Computed values

Within DFT-r2SCAN, K2MoTe2 [Cmce] is found to have a magnetic moment per atom of 0.00 μB/atom.
Within r2SCANh, Ag16Al15ReTe8S24 [P1] (no spin) is found to have a calculated E_gap of 1.41 eV.
orthorhombic SrTa2O6 (strontium metatantalate) [Imma, no. 74] was studied in DFT-r2SCAN, where its volume equals 15.9 Å^3/atom. In experiments on SrTa2O6 (Pnma), the volume is 13.12 Å³/atom (diffraction).
cubic SnS (tin(II) sulfide) [Im-3, no. 204] was studied in r2SCAN+rVV10, where its formation energy per atom equals -0.32 eV per atom. In experiments on SnS (Pnma), the formation enthalpy is -100 kJ/mol, or -0.518 eV/atom (298 K).
Within DFT-r2SCAN, a (001) slab of orthorhombic ScNiAl [Cmcm, no. 63] (spin-unpolarized) is found to have an E_vac − EF of 3.22 eV.
Within DFT-r2SCAN, hexagonal Ca2Ni7Rh3 [P6/mmm, no. 191] (remark: the magnetic order is undecided) is found to have a magnetic moment per atom of 0.00 μB/atom.
Within DFT-HSE06, rhombohedral LuMo(PO4)3 [R-3, no. 148] is found to have a calculated E_gap of 3.00 eV.
hexagonal LuNb4Se8 [P6_3/mmc, no. 194] was studied in r2SCAN+rVV10, where its calculated E_gap equals 0.00 eV.
Within DFT-r2SCAN, trigonal BiSiBO5 [P3_1, no. 144] is found to have a magnetic moment per atom of 0.00 μB/atom.
Within DFT-r2SCAN, a (101) slab of orthorhombic AcTa3O9 [Pnma, no. 62] is found to have a γ_surf of 1.10 J/m^2.
Within DFT-r2SCAN, LaY2SiO5N [Cmc21] is found to have a shear elastic modulus of 65 GPa and a modulus of elasticity of 168 GPa.
rhombohedral Ag12Re4O16Te3Se [R3, no. 146] was studied in DFT-r2SCAN, where its formation energy per atom equals -0.94 eV per atom.
A (011) slab of monoclinic Ba2SrAs2 [P2_1/c, no. 14] was studied in DFT-r2SCAN, where its γ_surf equals 0.44 J/m^2.
Within DFT-r2SCAN, monoclinic MgZnMoO5 [C2/m, no. 12] is found to have a calculated E_gap of 2.94 eV.
Within r2SCAN, of the electrons alone, at long wavelengths, monoclinic La2WO6 [C2/c, no. 15] is found to have a birefringence of 0.077 and a refractive index n of 2.059.
Within derived from HSE06, and from the study of a defect (r2SCAN, against HSE06's band edges), the H_i defect in monoclinic Ga2Si2O7 [C2/c, no. 15] is found to have a H⁺ formation energy at the hydrogen donor level of 2.37 eV.